According to SevenNet-l3i5 (machine-learned potential), CoSi (F-43m, #216) has a formation energy from the elements of 0.3 eV per atom. As measured, CoSi (P213) has a formation enthalpy of -0.5203 eV/atom (298 K).
According to DFT-LDA, Ag4InBi (P-6m2, #187) has an average DOS within approximately ±0.2 eV of the Fermi level of 0.286 states/eV per atom.
At the PET-OMAD-S (machine-learned potential) level, TlInSeTe (Ima2) (-2% biaxial strain in the (010) plane) shows a strain energy per atom of 4.199 meV atom⁻¹ and a mean in-plane normal stress in the tension-positive convention of -1.166 GPa.
At the GLLB-SC level, Ge2SSe (P21/m, #11) (under uniaxial strain of -1.5% in the [010] direction) shows a directional harmonic mean hole mass ⟨1/mh*⟩⁻¹ of 1.025 mₑ.
According to PET-OMAD-S (machine-learned potential), HgZnTe2 (R3m) (+3% biaxial strain in the (0001) plane) has a strain energy per atom of 12.99 meV atom⁻¹ and a mean in-plane normal stress in the tension-positive convention of 2.199 GPa.
According to rev-vdW-DF2, Sn2ZnF6 (Immm) (remark: doubtful) has a directional harmonic mean hole mass ⟨1/mh*⟩⁻¹ of 3.578 mₑ.
At the DFT-LDA level, SnSi3 (P-4m2, #115) (remark: doubtful: the gap is so narrow that the bands may be crossed or inverted) shows a calculated band-gap energy of 0.1 eV.
According to PBE+D3(BJ), Hg3S2Te (C2) (+3.6% biaxial strain in the (100) plane, other dimensions held) has a strain energy per atom of 10.36 meV atom⁻¹ and a mean in-plane normal stress in the tension-positive convention of 1.494 GPa.
At the PET-OMAD-S (machine-learned potential) level, In2GaPSb2 (I-4m2, #119) shows a c44 of 32.75 GPa, a polycrystalline Poisson's ratio ν (Hill average) of 0.286, a Vickers hardness (empirical model) of 3.778 GPa, a longitudinal wave speed cL in a polycrystal of 3.928 km/s, a transverse elastic wave velocity in the polycrystal of 2.150 km/s and a θD^el of 231.4 K.
According to PBE+U, MgNiFe4O8 (R3m, #160) (under an applied pressure of 6 GPa) has a calculated band-gap energy of 1.6 eV. Experiment gives MgNiFe4O8 (alloy, Fd-3m) a band gap of 1.92 eV (nanostructure, UV-visible spectroscopy).
At the PET-OMat-S+D3(BJ) (machine-learned potential) level, a sheet of BiSb5Te9 (+1% uniaxial strain in its plane, at right angles to a shortest lattice vector) shows a strain energy per atom of 0.489 meV atom⁻¹ and a uniaxial membrane stress (negative in compression) of 0.477 N/m.
According to DFT (PBE), skutterudite-type NiSb3 ((110) in-plane biaxial strain of -1.5%, no out-of-plane cell relaxation) has an average DOS within approximately ±0.4 eV of the Fermi level of 0.516 states/eV per atom, a strain energy per atom of 6.107 meV atom⁻¹ and a mean in-plane normal stress in the tension-positive convention of -2.706 GPa.